{"formula": "ordered Sb2Se2.625S0.375(1 -1 1)", "sg": "P-1", "xc": "r2SCAN+rVV10", "surface energy γ [J/m^2]": 0.26}
{"formula": "Ti2NbO6", "sg": "P-31m", "case": "(10-11) surface", "xc": "r²SCAN", "r2SCAN E_ads(CH4, molecular) [eV]": -0.15}
{"formula": "Al11Sc12AsN24(0 1 0)", "sg": "Pm", "xc": "r²SCAN", "surface energy γ [J/m^2]": 1.39}
{"formula": "double perovskite MoFeCa2O6", "xc": "r²SCAN", "net spin moment [μB per atom]": 0.40, "measured": "saturation moment per atom = 0.37 μB (monoclinic double perovskite, ceramic, SQUID magnetometry)"}
{"formula": "AlZnON", "sg": "P3m1", "xc": "HSE", "V/N [Å3/atom]": 11.0}
{"formula": "YbPd3B", "sg": "Pm-3m", "xc": "r2SCAN+rVV10", "formation energy from the elements [eV/atom]": -0.60}
{"formula": "Pt2Mg3Y4", "sg": "P2/m", "xc": "r²SCAN", "H adsorption energy (r2SCAN) [eV]": -0.96, "r2SCAN E_ad(CH3) [eV]": -0.16}
{"formula": "Nb4AlC3", "sg": "P63/mmc", "case": "neutral C vacancy", "xc": "r²SCAN", "change in net spin moment caused by a single vacancy [μB]": 0.00}
{"formula": "Mg15HgCd8Te8Se16", "sg": "P1", "case": "(13-1) surface", "xc": "r²SCAN", "surface energy γ [J/m^2]": 0.37}
{"formula": "Cd2Sn2As3P", "sg": "C2", "case": "(101) surface", "xc": "HSE06, as a correction to r2SCAN+rVV10", "ionization potential from the HSE06 hybrid functional [eV]": 5.20, "E_vac − E_C (HSE06) [eV]": 4.54}
{"formula": "Nb36N37", "sg": "P-6m2", "case": "no spin", "xc": "r²SCAN", "mass per unit volume [g cm⁻³]": 8.09, "cohesion energy [eV/atom]": 6.86, "Fermi-level density of states [per eV per atom]": 0.112}
{"formula": "ZnLiCsTe2(1 0 3)", "sg": "I-4m2", "xc": "r2SCAN+rVV10", "remark": "may be polar", "surface energy γ [J/m^2]": 0.35}
{"formula": "kusachiite (CuBi2O4)", "xc": "r2SCAN+U", "V/N [Å3/atom]": 15.1, "measured": "volume = 14.96 Å³/atom (2 K, diffraction)"}
{"formula": "La6Zn2O12", "sg": "Cm", "xc": "r²SCAN", "mass per unit volume [g cm⁻³]": 5.91, "signed distance to the hull of all other phases (positive above) [meV atom⁻¹]": 55, "cohesion energy [eV/atom]": 6.09}
{"formula": "Ga2CoO4", "sg": "Fd-3m", "case": "gap: HSE06, wavelength: 589, thickness: 500", "xc": "r2SCAN with independent particles and HSE06's gap, at 589 nm", "index of refraction at λ = 589 nm (if hν is below the direct bandgap)": 1.93, "optical birefringence at λ = 589 nm (provided ħω is below the direct bandgap)": 0.000}
{"formula": "CuY2Si", "sg": "Amm2", "xc": "LDA", "V/N [Å3/atom]": 20.8}
{"formula": "NdLaTe3", "sg": "Pnma", "xc": "r2SCAN+rVV10", "bulk modulus K [GPa]": 53}
{"formula": "SnSc2P", "sg": "R-3m", "xc": "r²SCAN", "mass per unit volume [g cm⁻³]": 4.58, "signed distance to the hull of all other phases (positive above) [meV atom⁻¹]": 31, "cohesion energy [eV/atom]": 4.84, "Fermi-level density of states [per eV per atom]": 0.36}
{"formula": "Ga6Pt4La", "sg": "P-6m2", "xc": "r²SCAN", "shear modulus [GPa]": 43, "modulus of elasticity [GPa]": 117}
{"formula": "Na2GeSe3", "sg": "P21/c", "case": "neutral Se vacancy", "xc": "r2SCAN+rVV10", "change in net spin moment caused by a single vacancy [μB]": 0.00}
{"formula": "alpha-HgS", "xc": "r2SCAN+rVV10", "V/N [Å3/atom]": 23.8, "measured": "volume = 23.55 Å³/atom (diffraction)"}
{"formula": "CuPt3", "sg": "Cmmm", "case": "C in an interstitial position", "xc": "r²SCAN", "binding energy of a single interstitial C atom [eV]": -1.95, "effective volume of one added carbon atom [Å³]": 9.7, "change in the cell's net magnetic moment due to a single carbon interstitial [μB]": 0.00}
{"formula": "CuSbF6", "sg": "Fm-3m", "xc": "r²SCAN", "formation energy from the elements [eV/atom]": -2.18}
{"formula": "NbCsSBr4", "sg": "C2", "xc": "HSE06+D3", "V/N [Å3/atom]": 31.3}